Within PBE+D3(BJ), Ga2AlPAs2 (space group Pm) (remark: doubtful) is found to have a m_e* of 0.17 m₀.
Within PBE+D3(BJ), SnGeSSe3 (space group P3m1) (+2% uniaxial strain along [1-100]) is found to have an average volume per atom of 23.3 Å³/atom.
Within SevenNet-l3i5 (machine-learned potential), SnGeTiSiO₈ (space group Imm2) is found to have an E_f of -2.15 eV atom⁻¹.
Within SevenNet-0 (machine-learned potential), Sr₂CaO₃ (space group P3̄m1) is found to have an incompressibility of 86 GPa.
Within DFT (PBEsol), Li₂MgPb (space group P6₃/mmc) is found to have an average volume per atom of 22.1 Å³/atom. Measurements on Li2MgPb (Fm-3m) find a volume of 19.49 Å³/atom (diffraction).
Li₂TaNbO₆ (space group Amm2) was studied in revPBE, where its average volume per atom equals 14.9 Å³/atom.
Ba₃CdF₈ (space group Pm) was studied in HSE06@PBE, where its computed band gap equals 6.93 eV.
cubic barium fluoride was studied in PBE+D3, where its computed band gap equals 6.80 eV. Experiment gives BaF2 (Fm-3m) a band gap of 10.5 eV.
Pb3CdSSe3 (space group R3m) was studied in HSE06 hybrid DFT, where its computed direct gap E_g,dir equals 0.900 eV.
Within GLLB-SC, gallium selenide (space group P6̄m2) is found to have a computed band gap of 1.50 eV. In the lab, it shows a band gap of 1.98 eV (modulated reflectance at room temperature).
GeSi₅ (space group P3m1) was studied in r2SCAN meta-GGA, where its calculated density equals 2.877 g cm⁻³, its mean nearest-neighbour distance equals 2.360 angstrom, its lattice parameter a equals 3.871 angstrom, its c-axis lattice parameter equals 9.479 angstrom and its ⟨d⟩ from the Ge site to its 4 NNs equals 2.387 angstrom.
Within rigid-ion Morse (force field), ScAl₃O₆ (space group R3) (remark: without LO-TO splitting) is found to have a highest phonon wavenumber at q = 0 (without LO–TO splitting) of 878 cm-1.
SnBiSbTe₄ (space group R3m) was studied in DFT-LDA, where its average volume per atom equals 31.8 Å³/atom.
CeZn₅ (space group P6/mmm) was studied in DFT-LDA, where its maximum site-projected spin moment equals 0.531 μ_B.
Within LAK, TiReS2Se2 (space group P-6m2) (-2.25% biaxial strain in the (0001) plane) (remark: doubtful) is found to have a maximum site-projected spin moment of 0.768 μ_B.
Within HSE03, ordered Hg₃P₀.₅As₁.₅ (space group R3̄m) (on the lattice of Cd6PAs3) is found to have a computed band gap of 0.00 eV.
L12 ScIn₃ was studied in r2SCAN+SOC, where its VRH Poisson's ratio equals 0.328, its polycrystalline longitudinal sound velocity equals 3.704 km/s, its transverse wave speed c_T in a polycrystalline solid equals 1.876 km/s and its θ_D^el equals 221.0 K.
Within DFT (PBEsol), Co6Pd (space group C2/m) (+1.2% biaxial strain in the (001) plane) is found to have an average volume per atom of 11.2 Å³/atom.
Within LAK, Li₄SnSiP₄ (space group Amm2) is found to have a DOS within ~0.2 eV of E_F of 0.184 states/eV per atom.
iron telluride (space group P4/nmm) (on the lattice of FeSe) was studied in rev-vdW-DF2, where its magnetization M equals 0.93 μB per atom.
NbZn₂ (space group Fd3̄m) was studied in r2SCAN meta-GGA (remark: doubtful), where its DOS within ~0.2 eV of E_F equals 0.347 states/eV per atom.
AuBiTe₂ (space group R3m) was studied in DFT (PBE), where its DOS within ~0.2 eV of E_F equals 0.575 states/eV per atom and its mean carrier speed at the Fermi energy equals 6.597 10⁵ m/s.
SnOS (space group P4/nmm) was studied in LDA+U, where its DOS within ~0.2 eV of E_F equals 0.434 states/eV per atom.
ordered In₀.₅Al₀.₅Sb (space group P3m1) was studied in SCAN, where its average volume per atom equals 31.9 Å³/atom.
Within DFT (PBEsol), TiV₃O₆ (space group R3) (-0.5% biaxial strain in the (0001) plane) is found to have a lattice parameter a of 4.864 angstrom, a c-axis lattice parameter of 14.10 angstrom, a calculated density of 5.115 g cm⁻³, a mean nearest-neighbour distance of 1.948 angstrom, a smallest first-neighbour distance of titanium of 1.939 angstrom and a distance from Ti to its farthest first-shell neighbor of 2.052 angstrom.
Within PET-OMAD-S (machine-learned potential), Ni₃Al₄ (space group C2/m) (+1.2% biaxial strain in the (100) plane) is found to have a strain energy E_s of 1.559 meV per atom and a half-trace of the in-plane stress tensor (compression negative) of 1.712 GPa.
Within SevenNet-l3i5+D3(BJ) (machine-learned potential), AgCuI2 (space group P3m1) is found to have an isotropic shear modulus μ (Hill approximation) of 6.77 GPa, a Young's modulus (Voigt–Reuss–Hill average) of 19.10 GPa, an elastic stiffness c11 of 43.50 GPa, an elastic stiffness c12 of 30.82 GPa, an elastic stiffness c13 of 28.22 GPa and an elastic stiffness c33 of 63.61 GPa.
Within DFT (PBE), Al₅GaP₆ (space group P31m) (+0.8% biaxial strain in the (0001) plane) is found to have a lattice parameter a of 6.786 angstrom, a c-axis lattice parameter of 6.362 angstrom, a calculated density of 2.555 g cm⁻³, a mean nearest-neighbour distance of 2.393 angstrom, a smallest first-neighbour distance of phosphorus of 2.392 angstrom and a distance from P to its farthest first-shell neighbor of 2.401 angstrom.
Within r2SCAN meta-GGA, Cs₂Rb₂Cl₃Br (space group P4mm) (+1.6% biaxial strain in the (100) plane, other dimensions held) is found to have a direction-averaged optical dielectric constant of 2.553.
α-tungsten (+1.5% biaxial strain in the (110) plane) was studied in EAM (force field), where its average volume per atom equals 15.8 Å³/atom. Experiment gives unstrained W (Im-3m) a volume of 15.85 Å³/atom (298 K, diffraction).
Sr2NCl (space group R-3m) (-3% biaxial strain in the (0001) plane) was studied in DFT (PBE), where its average volume per atom equals 22.6 Å³/atom. In experiments on unstrained Sr2NCl (R-3m), the volume is 22.81 Å³/atom (diffraction).
Co₃Fe (space group C2/m) was studied in DFT (PBE), where its ⟨d⟩ from the Co site to its 12 NNs equals 2.502 angstrom.